DFT results

| Crystal | Symmetry | Case | observed | Functional | Result |
|---|---|---|---|---|---|
| InGaAl2Sb4 | Pm | neutral Sb-on-Ga antisite, 32-atom cell | - | HSE06@PBE | theoretical widest gap near the Fermi level 0.423 eV; theoretical gap between filled and empty levels 0.423 eV |
| rhombohedral ScInO₃ | R32 | neutral Vac_Sc center, 40-atom supercell | - | PBEsol | theoretical widest gap near the Fermi level 2.783 eV; theoretical gap between filled and empty levels 0.000 eV |
| trigonal InGa₃S₄ | P3m1 | Br_S center (site 3 of 4), 1 out of 16 | - | r2SCAN | theoretical widest gap near the Fermi level 0.941 eV; theoretical gap between filled and empty levels 0.000 eV |
| HfZrGe2O8 | I-4 | - | - | HSE06@PBE | theoretical widest gap near the Fermi level 5.801 eV; theoretical gap between filled and empty levels 5.801 eV |
| K3Ta2NbO9 | P-3m1 | neutral Ta vacancy, 30-atom cell | - | B3LYP | theoretical widest gap near the Fermi level 0.998 eV; theoretical gap between filled and empty levels 0.000 eV; net spin moment of the cell 5 μB; largest spin moment on one atom 0.887 μB |
| zinc-blende boron phosphide | - | - | band gap = 2.0 eV (zinc blende) | GLLB-SC | theoretical widest gap near the Fermi level 1.850 eV; theoretical gap between filled and empty levels 1.850 eV |
| ScGaAlN3 | P3m1 | - | - | PBE0 | theoretical widest gap near the Fermi level 4.445 eV; theoretical gap between filled and empty levels 4.445 eV |
| rhombohedral Mg₂GeSiO₆ | R3 | neutral Vac_O center (site 1 of 2), 40-atom supercell | - | HSE06@PBE | theoretical widest gap near the Fermi level 4.036 eV; theoretical gap between filled and empty levels 4.036 eV |
| trigonal Si₃Ge₂Sn | P3m1 | neutral Ge_Sn center, 24-atom supercell | - | PBEsol | theoretical widest gap near the Fermi level 0.237 eV; theoretical gap between filled and empty levels 0.237 eV |
| orthorhombic SnSiO₄ | Cmmm | N_O center (4-fold site), 3.12% N doping, +3% biaxial strain in the (010) plane ({110} in the parent tetragonal cell) | - | HSE06@PBE | theoretical widest gap near the Fermi level 2.950 eV; theoretical gap between filled and empty levels 2.950 eV; net spin moment of the cell 1 μB; largest spin moment on one atom 0.311 μB |
| trigonal Ga₂AlP₂As | P3m1 | - | - | PBE | theoretical widest gap near the Fermi level 1.234 eV; theoretical gap between filled and empty levels 1.234 eV |
| wurtzite CdTe | P63mc | neutral Te vacancy, 36-atom cell | CdTe (P63mc): band gap = 1.47 eV (film, UV-Vis absorption) | PBE0 | theoretical widest gap near the Fermi level 2.429 eV; theoretical gap between filled and empty levels 2.429 eV |